Computed values

- CaInBr3 (space group Cmcm): GW (G0W0@r²SCAN) calculated direct gap Eg,dir 5.112 eV
- MgCdZn2S4 (space group R3m), -1.2% uniaxial strain along [11-20]: HSE06 hybrid DFT calculated direct gap Eg,dir 2.762 eV
- Na2AgCl3 (space group Immm): r2SCAN meta-GGA calculated direct gap Eg,dir 3.603 eV
- AlZn2SbSO5 (space group P1), same cell size and shape as ScZn2SbSO5: DFT (PBEsol) calculated direct gap Eg,dir 0.419 eV
- Cu2Bi2O2SSe (space group P4mm), uniaxial [001] strain of +2.4%: r²SCAN+D4 calculated direct gap Eg,dir 0.877 eV; vs expt.: unstrained BiCuOS0.5Se0.5 (alloy, P4/nmm): band gap 0.89 eV (infrared diffuse reflectance)
- B3N2P (space group I-4m2): vdW-DF3-opt1 calculated direct gap Eg,dir 1.670 eV
- ZnN6 (space group C2): DD-RSH-CAM calculated direct gap Eg,dir 7.048 eV
- Ag2ScF5 (space group Immm), at 6 GPa: N12 calculated direct gap Eg,dir 2.002 eV
- NaLiBe2P2 (space group P-3m1): HSE12 calculated direct gap Eg,dir 2.969 eV
- RbPtO6Cl (space group P312), under uniaxial strain of +1% in the [0001] direction, other dimensions fixed: DFT (PBEsol) calculated direct gap Eg,dir 1.713 eV
- PbCdSSe (space group C2/m): N12-SX calculated direct gap Eg,dir 1.667 eV
- Cs3RbN6I2 (space group P4): HSE06 hybrid DFT calculated direct gap Eg,dir 5.356 eV